| compound | space group | case | method | remark | result | experiment |
|---|---|---|---|---|---|---|
| NaGeBiTe3 | P3m1 | (11-20) surface, 10.8 Å film | r²SCAN+rVV10 | - | calculated minimum vertical band gap 0.934 eV | - |
| CrIn2MnO6 | P1 | neutral vacant oxygen site (site 1 of 6), 30-atom supercell | r²SCAN | - | calculated E_gap (HOMO-LUMO) 0.141 eV | - |
| Ga4Mg5Zn | P4/mmm | - | r²SCAN | - | unit-cell parameter a 3.288 Å; length of lattice vector c 16.99 Å; ρ_calc 4.211 g cm⁻³; mean distance to the closest neighbouring atom 2.872 Å; separation of the closest pair of atoms 2.840 Å | - |
| InTi3 | Pm-3m | - | HSE03 | - | density of electronic states g(E) within roughly 0.2 eV on either side of the Fermi level 0.874 states/eV per atom | - |
| La3P2S | P-3m1 | (11-20) surface, 4.2 Å film | r²SCAN+SOC | - | WF 2.26 eV | - |
| Ag2PdCd | P4/mmm | - | SevenNet-l3i5 (machine-learned potential) | doubtful: the cell and its end members may not have kept one structure | alloy formation enthalpy from the Pm-3m parent compounds Ag3Cd and Pd3Cd -61.16 meV/atom | - |
| AlAsGa3P3 | Pmm2 | - | r²SCAN | - | average volume per atom 20.9 A^3/atom | - |
| AuPSr | P-6m2 | - | PET-OMat-S (machine-learned potential) | - | lowest zone-center optical phonon frequency (negative if imaginary) 70.45 cm-1 | - |
| Mg5PdZn2 | Fmmm | neutral vacant magnesium site (6-fold site), pure-element reservoirs, 32-atom supercell | PET-OMat-S (machine-learned potential) | - | formation energy E_f 0.51 eV | - |
| AsBiRb6 | P-6m2 | - | HSE06 | - | average volume per atom 48.0 A^3/atom | - |
| Heusler Fe2GaTi | - | neutral antisite gallium on the titanium sublattice, pure-element reservoirs, 32-atom supercell | BEEF-vdW | doubtful: it includes the strain energy of another functional's geometry | formation energy E_f 0.99 eV | - |
| CsHg | P-1 | Zn substituting for Hg (9-fold site), 1 in 16 | HISS | - | density of electronic states g(E) within roughly 0.4 eV on either side of the Fermi level 0.612 states/eV per atom | - |
| C54 Al2Ru | - | - | MN12-L | - | calculated largest energy gap near the Fermi level 0.584 eV; calculated E_gap (HOMO-LUMO) 0.584 eV | band gap = 0.3 eV (polycrystal, 95% dense, Arrhenius fit of resistivity above 500 K) |
| Rh3Si | I4/mcm | - | PBEsol | - | calculated energy band gap 0.00 eV | - |
| BaCo2Si2 | I4/mmm | (101) surface, 11.1 Å film | PBEsol | - | density of electronic states g(E) within roughly 0.2 eV on either side of the Fermi level 0.518 states/eV per atom | - |
| Au3Ba2MgZn4 | P-4m2 | manganese replacing magnesium, site fraction 1/4 | optB88-vdW | - | density of electronic states g(E) within roughly 0.4 eV on either side of the Fermi level 0.522 states/eV per atom; spin polarisation of the electronic states near the Fermi level -7.70 %; total magnetic moment per cell 3.808 Bohr magnetons; largest local magnetic moment (spin contribution) 4.084 Bohr magnetons | - |
| MnNi2S6 | C2/m | - | r²SCAN+rVV10 | - | enthalpy of formation -0.56 eV/atom | - |
| AlIn3NP3 | Cm | neutral vacant phosphorus site (site 6 of 6), 48-atom supercell | LDA | - | calculated E_gap (HOMO-LUMO) 0.000 eV | - |
| Al3As2InP2 | R3m | - | r²SCAN | - | enthalpy of formation -0.59 eV/atom | - |
| Bi3SeS3 | P21/m | Te substituting for Se, 1 in 4 | r²SCAN | - | unit-cell parameter a 9.109 Å; b lattice parameter 3.954 Å; length of lattice vector c 11.50 Å; average nearest-neighbor distance at the 6-coordinate dopant site 3.185 Å; atomic volume change ΔΩ/Ω_0 2.663 % | - |
| HfPt2Se10Zr2 | C2/m | - | PET-MAD-S 1.6+D3(BJ) (machine-learned potential) | - | enthalpy of formation -1.10 eV/atom | - |
| monoclinic BaIrO3 | C2/m | indium replacing iridium (site 3 of 4), site fraction 1/6 | r²SCAN | - | unit-cell parameter a 10.08 Å; b lattice parameter 5.816 Å; length of lattice vector c 15.21 Å; average nearest-neighbor distance at the 6-coordinate dopant site 2.155 Å; atomic volume change ΔΩ/Ω_0 2.318 % | - |
| Ta3W3Mo | R3m | Re substituting for Mo, 1 in 4 | HSE06 | - | energy of substitution -0.67 eV | - |
| ScGaAl | - | (001) film, about 8 Å thick (on the ordered crystal's own axes), with Cd for the outermost Ga | HSE06 | - | density of electronic states g(E) within roughly 0.2 eV on either side of the Fermi level 0.600 states/eV per atom | - |
| Cs4RbCuO2Se | P4/mmm | Ba substituting for Rb, 1 in 4 | HSE06 | doubtful: it includes the strain energy of another functional's geometry | energy of substitution -0.66 eV | - |
| Ga8Ge | C2/m | lithium replacing gallium (next to 8 Ga and 1 Ge), site fraction 1/24 | PBEsol | - | density of electronic states g(E) within roughly 0.4 eV on either side of the Fermi level 0.408 states/eV per atom | - |
| MgYZn4 | P6/mmm | neutral vacant yttrium site, 36-atom supercell | PBEsol | - | density of electronic states g(E) within roughly 0.4 eV on either side of the Fermi level 0.441 states/eV per atom | - |
| BiCs3Se8Y3Zn3 | P1 | near configuration | r²SCAN | doubtful | pairwise interaction energy ΔE_int (positive = repulsive) -1.349 eV | - |
| Ba2NiO6U | Fm-3m | - | PBEsol+SOC | doubtful | calculated energy band gap 0.00 eV | - |
| CrPd12Sn3 | P4/mmm | zinc replacing tin (site 1 of 2), site fraction 1/6 | r²SCAN | - | density of electronic states g(E) within roughly 0.4 eV on either side of the Fermi level 0.718 states/eV per atom; spin polarisation of the electronic states near the Fermi level 23.82 %; total magnetic moment per cell 6.194 Bohr magnetons; largest local magnetic moment (spin contribution) 3.443 Bohr magnetons | - |
| GaAlTeSe | P3m1 | neutral Al vacancy (site 3 of 4), 48-atom cell | HSE06+D3(BJ) | doubtful | calculated largest energy gap near the Fermi level 0.464 eV; total magnetic moment per cell 1 Bohr magnetons | - |
| Au2InZn2 | I4/mmm | neutral antisite zinc on the indium sublattice, 25-atom supercell | HSEsol | - | density of electronic states g(E) within roughly 0.4 eV on either side of the Fermi level 0.285 states/eV per atom | - |